Compound & Symmetry & Case & measured & Theory & Remark & Atomic volume [A^3/atom] \\
\hline
hexagonal RbBa2PCl2 & P-6m2, #187 & - & - & PET-OMat-S (machine-learned potential) & - & 36.8 \\
TaNb3S8 & P-6m2 & - & - & GFN1-xTB (tight binding) & doubtful: it relaxed to a cell whose proportions differ from the given one's by over 8% & 16.4 \\
tetragonal perovskite BaTiO3 & - & - & volume 12.86 Å³/atom (diffraction) & PBE & - & 13.5 \\
rhombohedral CaZnPI & R3m, #160 & - & - & PET-MAD-S 1.6+D3(BJ) (machine-learned potential) & doubtful: it relaxed to a cell whose proportions differ from the given one's by over 8% & 25.6 \\
cubic K2AgFeF6 & Fm-3m, #225 & [111] axis strained uniaxially by +1% & - & CHGNet 0.3.0 (machine-learned potential) & not the ground state & 16.8 \\
tetragonal NiCu2Zn & P4/mmm, #123 & pressurized to 8 GPa & NiCu2Zn (P4/mmm) at ambient pressure: volume 12.01 Å³/atom (diffraction) & PBE & - & 11.5 \\
rhombohedral ScSbSTe2 & R3m, #160 & - & - & PBE+D3(BJ) & - & 27.2 \\
monoclinic YAl2BN4 & Pm, #6 & - & - & PBE & - & 11.2 \\